Calculated properties

formula	space group	case	lab value	method	result
CaMg2MnSe4	Fmmm	neutral Mg vacancy, 32-atom cell	-	HSE06	theoretical largest energy gap near the Fermi level 1.768 eV; theoretical highest occupied to lowest unoccupied eigenvalue gap 0.524 eV; M_tot per cell 2 μ_B; maximum site-projected spin moment 4.462 μ_B
24R-carborundum	-	-	band gap = 2.73 eV (24-layer polytype, optical)	r2SCAN+D4	theoretical largest energy gap near the Fermi level 2.084 eV; theoretical highest occupied to lowest unoccupied eigenvalue gap 2.084 eV